HSE12s run on orthorhombic Ta₂V₃ (#69), at 12 GPa (remark: without LO-TO splitting) finished: top optical phonon = 302 cm-1
PET-MAD-S 1.6 (machine-learned potential) run on tetragonal SrMg₂In₂ (#139) (remark: doubtful: it relaxed to a cell whose proportions differ from the given one's by over 8%; without LO-TO splitting) finished: top optical phonon = 277 cm-1
PET-OMAD-S+D3(BJ) (machine-learned potential) run on triclinic Zn₂Cd₂SeS₃ (#1) (remark: without LO-TO splitting) finished: top optical phonon = 347 cm-1
DFT-PBEsol run on orthorhombic Pb₂Sb₂O₄BrCl (#38), +1.6% strain applied along the [001] axis (remark: without LO-TO splitting) finished: top optical phonon = 550 cm-1
PET-OMat-S (machine-learned potential) run on rhombohedral CoPdGe₄ (#166) (remark: doubtful: it relaxed to a cell whose proportions differ from the given one's by over 8%; without LO-TO splitting) finished: top optical phonon = 229 cm-1
DFT-PBEsol run on orthorhombic GaAlAsSb (#25), at 3 GPa (remark: without LO-TO splitting) finished: top optical phonon = 360 cm-1
DFT-HSE06 run on cubic CdSe (cadmium(II) selenide) (#225), (110) in-plane biaxial strain of -1.2% (remark: without LO-TO splitting) finished: top optical phonon = 102 cm-1; vs expt.: unstrained CdSe (wurtzite, P63mc): zone-centre TO phonon = 171 cm⁻¹ (A1, Raman spectroscopy)
PET-OMAD-S (machine-learned potential) run on trigonal MgCd₅S₂Te₄ (#156), at 6 GPa (remark: without LO-TO splitting) finished: top optical phonon = 403 cm-1
DFT-r2SCAN run on GeSiS4 (I-4) (remark: without LO-TO splitting) finished: top optical phonon = 527 cm-1
DFT-r2SCAN run on monoclinic Mg₆Hf₂ZrIn₃ (#12) (remark: without LO-TO splitting) finished: top optical phonon = 293 cm-1
DFT-r2SCAN run on orthorhombic ZrSe₂ (zirconium(IV) selenide) (#62) (remark: without LO-TO splitting) finished: top optical phonon = 237 cm-1
DFT-PBEsol run on CsCl-type RhIn (Pm-3m), -1.6% biaxial strain in the (110) plane (remark: without LO-TO splitting) finished: top optical phonon = 204 cm-1
vdW-DF-cx run on CuO (P42/mmc), +3% biaxial strain in the (100) plane (remark: without LO-TO splitting) finished: top optical phonon = 488 cm-1; vs expt.: unstrained CuO (monoclinic (tenorite), C2/c): highest zone-centre phonon = 625 cm⁻¹ (powder, 300 K, Raman spectroscopy)
DFT-PBEsol run on AgH (P63/mmc) (remark: without LO-TO splitting) finished: top optical phonon = 992 cm-1
DFT-PBEsol run on monoclinic K₂HOCl (#11), +1% strain applied along the [001] axis (remark: without LO-TO splitting) finished: top optical phonon = 3646 cm-1
DFT-r2SCAN run on tetragonal Ba₂MgS₂Br₂ (#139), (100) in-plane biaxial strain of -2% (remark: without LO-TO splitting) finished: top optical phonon = 412 cm-1
rVV10 run on monoclinic SnGe₂Se₆ (#12) (remark: without LO-TO splitting) finished: top optical phonon = 237 cm-1
rVV10 run on monoclinic ordered MoS₁.₅Te₀.₅ (#6) (remark: without LO-TO splitting) finished: top optical phonon = 412 cm-1
MACE-MPA-0 (machine-learned potential) run on rhombohedral TlAsTe₂ (#160) (remark: without LO-TO splitting) finished: top optical phonon = 190 cm-1
MACE-MPA-0+D3(BJ) (machine-learned potential) run on orthorhombic ScGeNO₂ (#74) (remark: without LO-TO splitting) finished: top optical phonon = 738 cm-1
MACE-MPA-0 (machine-learned potential) run on trigonal Nb₃Co₂Cu (#164), ε = +2% along [112̄0], all other strain components zero (remark: without LO-TO splitting) finished: top optical phonon = 242 cm-1
DFT-PBEsol run on orthorhombic Hf₃ZrCN₃ (#25) (remark: without LO-TO splitting) finished: top optical phonon = 613 cm-1
DFT-r2SCAN run on CoCu2In2 (P3m1) (remark: doubtful; without LO-TO splitting) finished: top optical phonon = 213 cm-1
DFT-r2SCAN run on orthorhombic CuSb₂ (#58) (remark: without LO-TO splitting) finished: top optical phonon = 191 cm-1